HSE06 predicts that Cr$_{3}$Li$_{2}$O$_{8}$Ti (C2/m) has a calculated smallest direct band-gap energy E$_{g}$,dir of 1.80 eV, a ρ$_{calc}$ of 4.08 g/cm3 and an energy above the convex hull of competing phases of 23 meV atom⁻¹.

r2SCAN+U gives Cu$_{7}$FeO$_{48}$Y$_{24}$ (P$\bar{1}$) (remark: the magnetic order is undecided) a magnetization M of 0.04 Bohr magnetons per atom.

r2SCAN predicts that NO$_{2}$Zr$_{8}$ (P$\bar{3}$m1) has a calculated VBM–CBM gap of 0.00 eV.

r2SCAN predicts that Co$_{2}$InZr$_{2}$ (001) (P4/mbm) has a surface energy γ of 1.79 J/m².

r2SCAN gives IInS$_{4}$Sb$_{2}$ (C2/m) a mean atomic volume of 26.7 Å^3/atom.

HSE06 gives Ba$_{7}$MgN$_{24}$W$_{8}$ (P1) a formation energy of -0.54 eV per atom.

r2SCAN gives InMgPt (111) (Pnma) a surface energy γ of 1.01 J/m².

PBEsol predicts that KO$_{4}$PbV (Pnma) has a calculated smallest direct band-gap energy E$_{g}$,dir of 3.27 eV.

HSE06 (on a learned potential's structures, which DFT didn't relax again where its forces were small, with any size correction from that potential's own relaxations, and in HSE06's lattice) predicts that Ba$_{2}$TiO$_{4}$ (barium orthotitanate) (I4/mmm) (ion: Cu, by: interstitial, directions: 1) has a HSE06 migration barrier of interstitial Cu along the lowest-energy path of 0.435 eV.

r2SCAN gives Cr$_{8}$O$_{21}$ (P$\bar{1}$) a largest atomic magnetic moment of 2.17 Bohr magnetons, a magnetic polarization J of 0.00 T and an energy of the lowest non-ferromagnetic order relative to the ferromagnetic state of -27 meV per magnetic atom.

r2SCAN+rVV10 predicts that AuO$_{8}$RbSe$_{2}$ (10$\bar{1}$) (C2/m) has an electron affinity E$_{ea}$ calculated with a semilocal XC functional of 6.18 eV and an ionisation potential from a semi-local functional of 7.99 eV.

r2SCAN gives a neutral O-site vacancy in Ag$_{2}$BiO$_{3}$ (Pnn2) a ΔM$_{tot}$ per vacancy of 0.00 Bohr magnetons.

G0W0 with the Bethe-Salpeter equation (from r2SCAN) gives AgSbTeO2F6 (P21/c) a calculated optical gap E$_{opt}$ from G_0W_0 plus the Bethe-Salpeter equation of 3.92 eV, a lowest direct exciton energy (G0W0+BSE) of 3.92 eV and a calculated binding energy of the exciton associated with the optical gap of 1.16 eV.

HSE06 predicts that beta-cadmium diphosphide has a calculated smallest direct band-gap energy E$_{g}$,dir of 2.31 eV, a ρ$_{calc}$ of 4.12 g/cm3 and an energy above the convex hull of competing phases of -58 meV atom⁻¹. Experiment gives it a band gap of 2.02 eV (single crystal, 293 K). Experiment gives CdP2 (α, Pna21) a density of 4.19 g/cm³ (single crystal, directly measured density).

r2SCAN gives MgCoGe2O6 (C2/c) a largest atomic magnetic moment of 2.56 Bohr magnetons, a magnetic polarization J of 0.00 T and an energy of the lowest non-ferromagnetic order relative to the ferromagnetic state of -44 meV per magnetic atom.

r2SCAN predicts that lithium tungstate(IV) has a mean atomic volume of 10.3 Å^3/atom. Experiment gives Li2WO4 (C2/c) a volume of 10.36 Å³/atom (diffraction).

r2SCAN predicts that ordered ZrI$_{1.5}$Br$_{0.5}$ (013) (Pmn2$_{1}$) has a surface energy γ of 0.13 J/m².

r2SCAN predicts that Ba$_{6}$Ga$_{7}$O$_{16}$ (100) (I$\bar{4}$3d) (remark: on the BaO2 side of (100), C next to Ba, H to O) has a r2SCAN dissociative adsorption energy of CH$_{4}$ (adjacent fragments) of 0.45 eV.

r2SCAN gives ordered W$_{0.625}$Mo$_{0.375}$ (214) (P4/mmm) a surface energy γ of 3.49 J/m².

r2SCAN predicts that AlLu$_{4}$N$_{3}$ (10$\bar{1}$2) (P6$_{3}$/mmc) has a workfunction of 3.00 eV.

HSE06 gives N$_{8}$Si$_{5}$Sr$_{2}$ (Cc) a calculated smallest direct band-gap energy E$_{g}$,dir of 4.85 eV and a bandgap calculated with spin–orbit coupling (SOC) of 4.55 eV. In the lab, N8Si5Sr2 (Pmn21) shows an optical gap of 4.4 eV (approximate, reflection spectrum). In the lab, N8Si5Sr2 (orthorhombic, Pmn21) shows a band gap of 4.68 eV (powder, diffuse reflection spectroscopy).

r2SCAN gives CePtZn (Pnma) a mean atomic volume of 20.6 Å^3/atom.

r2SCAN predicts that Pd3Tl2Se2 (R-3m) has a magnetization M of 0.00 Bohr magnetons per atom.

r2SCAN+rVV10 predicts that LiNbO3-type zinc metastannate (0001) (R3c) (remark: may be polar) has a surface energy γ of 1.81 J/m².

r2SCAN gives tetragonal BaNi2As2 (I4/mmm) a magnetization M of 0.00 Bohr magnetons per atom.

r2SCANh predicts that HgTe$_{2}$Tl$_{2}$ (Pbam) has a calculated VBM–CBM gap of 0.58 eV.

r2SCAN gives the (31-1) surface of Zr4Al2S (C2/m) (remark: on (31−1), next to Zr) a r2SCAN dissociative adsorption energy of H$_{2}$ (adjacent fragments) of -2.18 eV.

r2SCAN gives Ba$_{4}$Ga$_{3}$Si (001) (Pmm2) a surface energy γ of 0.26 J/m².

r2SCAN+rVV10 gives alpha-tetraphosphorus pentasulfide a mean atomic volume of 23.8 Å^3/atom. When P4S5 (P21/m) is measured, the volume is 23.20 Å³/atom (diffraction).

r2SCAN predicts that IrNaO$_{4}$Y (Amm2) has a calculated VBM–CBM gap of 0.00 eV.

r2SCAN gives Dy4Ni3Ge (Pmm2) (remark: 4f levels left out) a calculated VBM–CBM gap of 0.00 eV.

the study of doping limits (r2SCAN, against HSE06's band edges) gives Rb$_{2}$HfF$_{6}$ (rubidium hexafluorohafnate) (P$\bar{3}$m1) an upper limit of the Fermi level under n-type doping, measured down from the CBM of 0.97 eV and a p-type doping limit above the VBM of 1.07 eV.